Calculated properties

- trigonal Sn$_3$N$_4$ in P31c, No. 159: DFT (PBEsol) Hill shear modulus 43.98 GPa, polycrystalline Young's modulus (Hill) 117.4 GPa, elastic stiffness constant C$_{11}$ 179.1 GPa, elastic stiffness constant C$_{12}$ 90.74 GPa, elastic stiffness constant C$_{13}$ 84.91 GPa [observed: Sn3N4 (γ, spinel, Fd-3m): shear modulus 64 GPa (nanoindentation)]
- cubic CaTiO$_3$ in Pm$\bar{3}$m, No. 221: r²SCAN+rVV10 Hill shear modulus 118.7 GPa, polycrystalline Young's modulus (Hill) 297.0 GPa, elastic stiffness constant C$_{11}$ 382.8 GPa, elastic stiffness constant C$_{12}$ 106.7 GPa, elastic stiffness constant C$_{44}$ 107.3 GPa [observed: CaTiO3 (Pnma): shear modulus 106 GPa (ultrasonic interferometry)]
- tetragonal CaAg$_2$GeO$_4$ in I$\bar{4}$2m, No. 121: MACE-MPA-0 (machine-learned potential) Hill shear modulus 11.38 GPa, polycrystalline Young's modulus (Hill) 32.37 GPa, elastic stiffness constant C$_{11}$ 91.07 GPa, elastic stiffness constant C$_{12}$ 64.74 GPa, elastic stiffness constant C$_{13}$ 59.05 GPa, elastic stiffness constant C$_{33}$ 80.78 GPa
- monoclinic Ti$_2$NiAl$_5$ in P2, No. 3: EAM (force field) Hill shear modulus 32.93 GPa, polycrystalline Young's modulus (Hill) 85.30 GPa, Voigt-Reuss-Hill Poisson ratio ν$_{VRH}$ 0.295, longitudinal sound velocity v$_l$ (polycrystalline) 5.544 km s⁻¹, transverse wave speed c$_T$ in a polycrystalline solid 2.990 km s⁻¹, Θ$_D$ (elastic) 391.9 K